compound  space group  case  method  mean atomic volume [Å3/atom]  observed
SrGe4O9  C2  -  vdW-DF3-opt1  13  SrGe4O9 (P321): volume 12.60 Å³/atom (293 K, diffraction)
Pb4SnSe2Te3  R3m  -4.5% biaxial strain in the (0001) plane  MACE-MPA-0 (machine-learned potential)  31  -
Pb2MgSnS4  P2/m  -  r2SCAN  24  -
Nb4Rh4Sn3Sb  P-43m  (111)-plane biaxial strain: -0.5%  r2SCAN+SOC  19  -